First-principles data

| compound | symmetry | case | experiment | functional | remark | result |
|---|---|---|---|---|---|---|
| TaNiSi2 | Pmm2 | on the lattice of HfNiSi2 | - | SCAN | - | density of states within about 0.4 eV of the Fermi level 0.449 states/eV per atom |
| monoclinic ordered Ta₂.₅Nb₂.₅Ge₃ | Cm, No. 8 | +1.2% [010]/[100] shear strain | - | DFT-PBE | - | density of states within about 0.4 eV of the Fermi level 0.392 states/eV per atom |
| cubic V₄FeS₈ | F4̄3m, No. 216 | - | - | DFT-PBEsol | - | density of states within about 0.4 eV of the Fermi level 0.907 states/eV per atom; spin polarisation near the Fermi level -28.09 %; largest spin moment on one atom 3.066 μB |
| orthorhombic TaWMo₂Se₈ | Pmm2, No. 25 | biaxially strained by +3% in the (010) plane | - | DFT-PBE | doubtful | density of states within about 0.4 eV of the Fermi level 0.259 states/eV per atom |
| tetragonal iron (Fe) | I4/mmm, No. 139 | - | Fe (fcc, Fm-3m): ordered moment = 0.7 μB (for Fe, metastable fcc phase) | PW91 | - | density of states within about 0.4 eV of the Fermi level 1.390 states/eV per atom; largest spin moment on one atom 1.361 μB |
| monoclinic ordered ZrSe₁.₂₅S₀.₇₅ | Cm, No. 8 | using the Mo₄Se₅S₃ cell parameters | - | vdW-DF-cx | - | density of states within about 0.4 eV of the Fermi level 0.482 states/eV per atom |
| D8₈ Mn₅Si₃ | - | - | ordered moment = 2.3 μB (for Mn, the largest of the sites' moments) | DFT-PBEsol | - | density of states within about 0.4 eV of the Fermi level 0.942 states/eV per atom; spin polarisation near the Fermi level 0.04 %; largest spin moment on one atom 2.656 μB |
| trigonal Bi₃Sb₃Se₄S₂ | P3m1, No. 156 | under 3 GPa | - | PBEsol+D3(BJ) | - | density of states within about 0.4 eV of the Fermi level 0.157 states/eV per atom |
| trigonal WTaS₄ | P3̄m1, No. 164 | - | - | DFT-PBE | doubtful | density of states within about 0.4 eV of the Fermi level 0.317 states/eV per atom |
| monoclinic NbWTiVO₈ | Cm, No. 8 | - | - | DFT-PBE | - | density of states within about 0.4 eV of the Fermi level 0.412 states/eV per atom; spin polarisation near the Fermi level 29.25 %; largest spin moment on one atom 1.509 μB |
| cubic CrGa₂O₄ | Fd3̄m, No. 227 | - | - | DFT-PBE | not the ground state; doubtful | density of states within about 0.4 eV of the Fermi level 0.491 states/eV per atom |
| rhombohedral ordered VS₁.₇₅Se₀.₂₅ | R3m, No. 160 | - | - | DFT-PBE | - | density of states within about 0.4 eV of the Fermi level 0.636 states/eV per atom; largest spin moment on one atom 0.837 μB |
| orthorhombic diplatinum silicide (Pt₂Si) | Pnma, No. 62 | using the Ni₂Si cell parameters | - | DFT-PBEsol | - | density of states within about 0.4 eV of the Fermi level 0.268 states/eV per atom |
| Ta4Nb3C7 | R3m | - | - | DFT-PBEsol | - | density of states within about 0.4 eV of the Fermi level 0.328 states/eV per atom |
| hexagonal AlWN₂ | P6̄m2, No. 187 | - | - | DFT (LDA) | - | density of states within about 0.4 eV of the Fermi level 0.350 states/eV per atom |
| trigonal Zr₃Mo₃CN₅ | P3m1, No. 156 | - | - | DFT-PBE | - | density of states within about 0.4 eV of the Fermi level 0.543 states/eV per atom |